* RuCoSr₂O₆ (space group P4/mbm, no. 127): DFT (PBEsol) crystallographic density Dx 6.27 g/cc, total DOS at the Fermi energy 0.33 per eV per atom
* WSn₁₅Zr₇RhO₄₈ (space group P1, no. 1): r2SCAN meta-GGA highest magnetic moment on any atom 2.09 μ_B, magnetisation μ0M 0.04 T
* alpha-Bi₄Rh: r2SCAN+rVV10 bulk modulus 46 GPa
* Ga₁₅ZnCu₁₆Se₁₆S₁₅I (space group P1, no. 1): r2SCANh crystallographic density Dx 5.08 g/cc, decomposition energy (negative if stable) 19 meV/atom
* lanthanum orthovanadate (space group I4₁/a, no. 88): r2SCAN+U E_form -3.20 eV atom⁻¹
* Pr2IrAg (space group P21/m): r2SCAN meta-GGA V/N 26.0 Å3/atom
* AlCuNi₂ (space group P4/mmm, no. 123): r2SCAN meta-GGA crystallographic density Dx 7.68 g/cc, decomposition energy (negative if stable) 6 meV/atom, atomisation energy per atom 4.58 eV atom⁻¹, total DOS at the Fermi energy 0.28 per eV per atom
* AlCuLu₂ (102) (space group P4/mmm, no. 123): r2SCAN meta-GGA surface energy 1.26 J/m^2
* NaSiAsTe (space group Pca2₁, no. 29): r2SCAN meta-GGA bulk modulus 27 GPa
* wurtzite-derived zinc antimony nitride (space group Cmc2₁, no. 36): r2SCAN meta-GGA r2SCAN electronic dielectric constant 7.36
* W₃S₁₁ (space group P2₁/m, no. 11): r2SCAN+rVV10 total magnetic moment per atom 0.00 μ_B/atom
* In₂Ca₅Te₆ (space group R3̄m, no. 166): r2SCAN meta-GGA Wulff-shape surface energy Σγ_hkl A_hkl/ΣA_hkl 0.19 J/m^2, Wulff area fraction of the main facet family 57 %, equilibrium morphology flatness 3.2, particle elongation (Gibbs–Wulff construction) 1, sphericity Ψ of the equilibrium particle shape 0.69, energy of formation for a particle 5 nanometres in size -1.448 eV atom⁻¹
* V₃HfC (space group Pnma, no. 62): r2SCAN meta-GGA modulus of elasticity in shear 109 GPa, Young's modulus E 277 GPa
* Ba4Ti2O7(O2) (space group P4/mmm): r2SCAN+U+rVV10 Wulff-shape surface energy Σγ_hkl A_hkl/ΣA_hkl 0.74 J/m^2, Wulff area fraction of the main facet family 53 %, equilibrium morphology flatness 2.05, particle elongation (Gibbs–Wulff construction) 1, sphericity Ψ of the equilibrium particle shape 0.81, energy of formation for a particle 5 nanometres in size -3.011 eV atom⁻¹
* YCuS2 (space group Pnma): r2SCAN meta-GGA V/N 20.7 Å3/atom [experiment: volume 21.06 Å³/atom (diffraction)]
* NiRh (space group I41/amd): r2SCAN meta-GGA bulk modulus 208 GPa
* AlGa₂Co₆Ta₃ (space group Immm, no. 71): r2SCAN meta-GGA crystallographic density Dx 11.37 g/cc, decomposition energy (negative if stable) -1 meV/atom, atomisation energy per atom 5.54 eV atom⁻¹, total DOS at the Fermi energy 0.19 per eV per atom
* Pt₄Ir (space group R3̄m, no. 166): r2SCAN meta-GGA bulk modulus 290 GPa
* Bi2Cr4O15 (space group C2), (001) surface: r2SCAN+rVV10 E_vac − E_VBM (semilocal DFT) 9.02 eV, electron affinity (semilocal DFT) 6.93 eV
* Zn₂Ni₂Ge (space group P3̄m1, no. 164): r2SCAN meta-GGA E_form -0.22 eV atom⁻¹
* hexagonal C40 titanium disilicide (101̄1): RPBE (remark: on (10−11), next to Ti) RPBE energy barrier for dissociative chemisorption of H₂(g) 0.35 eV, RPBE transition-state energy for H₂ dissociation 0.35 eV
* AlN (space group F-43m): G0W0 with the Bethe-Salpeter equation (from r2SCAN) (remark: estimated for the indirect exciton, with the direct one at 6.08 eV) theoretical optical energy gap from BSE on top of G0W0 5.13 eV [experiment: band gap 5.34 eV (zinc blende, indirect)]
* Hg₂Cu₃I₇ (space group C222₁, no. 20), interstitial H: r2SCAN+rVV10, against HSE06's band edges donor transition level below the conduction band minimum 0.83 eV, acceptor energy level EA measured from the top of the valence band 0.71 eV, deepest defect level measured from the nearest band edge 0.71 eV, E_f(H_i⁺, EF = E_VBM) 1.23 eV
* Al₄Ag₈Y (space group I4/mmm, no. 139): r2SCAN meta-GGA E_form -0.21 eV atom⁻¹
* GaAgCa₂Te₄ (space group I4̄2m, no. 121): r2SCAN+rVV10 total magnetic moment per atom 0.00 μ_B/atom
* Rh₂BaSe₄ (space group P2₁/m, no. 11): the study of doping limits (r2SCAN, against HSE06's band edges) p-type dopability limit above the valence band edge -0.19 eV, CBM energy minus n-type Fermi-level pinning energy 0.68 eV
* Cd₇BeSi₈As₁₂P₄ (space group P1, no. 1): B3LYP theoretical VBM–CBM gap 1.81 eV
* ordered Hf₀.₅Zr₀.₅O₂ (space group P2₁/c, no. 14): r2SCAN meta-GGA bulk modulus 217 GPa
* TaCuO₃ (space group R3̄, no. 148): HSE06 hybrid DFT theoretical minimum direct energy gap 2.98 eV [experiment: TaCuO3 (R-3c): band gap 2.23 eV (powder, diffuse reflectance)]
* ordered BeGeAs₀.₅P₁.₅ (space group C2, no. 5): HSE06 hybrid DFT E_form -0.32 eV atom⁻¹
* BiCsO₂ (space group C2/c, no. 15): r2SCAN+rVV10 V/N 23.4 Å3/atom
* Cu₂ZrScAs₃ (0001) (space group P6₃mc, no. 186): r2SCAN meta-GGA surface energy 0.67 J/m^2